| Formula | Space group | Case | Theory | Remark | Result | experiment |
|---|---|---|---|---|---|---|
| AlB4V | Pmmm | - | revPBE | - | volume 8 Å³ per atom | - |
| tetragonal Ruddlesden-Popper Hf2O7Sr3 | I4/mmm | - | DFT (PBE) | - | volume 15 Å³ per atom | - |
| CdS | P63mc | lattice parameters set to CdSe values | DFT (PBE) | - | lowest optical phonon at the zone centre (negative if imaginary) 49.70 cm⁻¹ | - |
| cubic perovskite YAlO3 | Pm-3m | - | SevenNet-0 (machine-learned potential) | - | longitudinal speed of sound in a polycrystal 8.081 km/s; transverse speed of sound in a polycrystal 4.593 km/s; elastic Debye temperature 699.4 K | YAlO3 (Pnma): longitudinal speed of sound = 8.127 km/s (isotropic value from measured K); YAlO3 (perovskite structure, Pnma): transverse speed of sound = 4.57 km/s (polycrystal) |
| K2OSe | P63mc | +1.6% strain along [0001], no Poisson relaxation | PBE0@PBE | - | theoretical band gap 2.9 eV | - |
| MoN2Ti | P-6m2 | lattice parameters set to HfMoN2 values | optB88-vdW | - | density of states within about 0.2 eV of the Fermi level 0.531 states/eV per atom; mean Fermi velocity 3.554 10⁵ m/s | - |
| HfTiS2Se2 | - | sheet, -1.6% biaxial strain in its plane | DFT (PBEsol) | - | work function 5.4 eV | - |
| GeSe2 | P-3m1 | - | rev-vdW-DF2 | - | volume 23 Å³ per atom | - |
| Al3Cu4Ru3 | Pm | at 2.5 gigapascals | r2SCAN meta-GGA | - | volume 13 Å³ per atom | - |
| CdF7KV | Cmcm | - | r2SCAN meta-GGA | - | magnetic moment 0.1 μB per atom | - |
| Ag2AuSn3 | Cmmm | - | PBE+D3(BJ) | - | density of states within about 0.2 eV of the Fermi level 0.387 states/eV per atom | - |
| ordered Hf0.5Zr0.5N | Pmmn | - | PBE+rVV10L | doubtful: it includes the strain energy of another functional's geometry | formation energy -1.8 eV per atom | - |
| ordered GaP0.5As0.5 | P3m1 | biaxially strained by +3% in the (0001) plane, cell otherwise fixed | DFT (PBEsol) | - | energy relative to the unstrained cell 20.80 meV/atom; mean in-plane stress, positive in tension 5.039 GPa | - |
| L12 Fe3Ga | Pm-3m | +1.5% biaxial strain in the (001) plane | DFT (PBEsol) | - | density 8.286 g/cm³; mean distance to the nearest neighbour 2.545 Å; shortest distance from Ga to its first shell of neighbours 2.545 Å; longest distance from Ga to its first shell of neighbours 2.597 Å; strain normal to the (001) plane -2.551 % | - |
| AuScSe2 | P3m1 | - | SevenNet-0 (machine-learned potential) | doubtful: it relaxed to a cell whose proportions differ from the given one's by over 8% | elastic constant C44 1.71 GPa; Poisson's ratio (Hill average) 0.361 | - |
| cubic O3Re | - | - | rSCAN | - | theoretical band gap 0.0 eV | band gap = 0 eV (metallic, no gap) |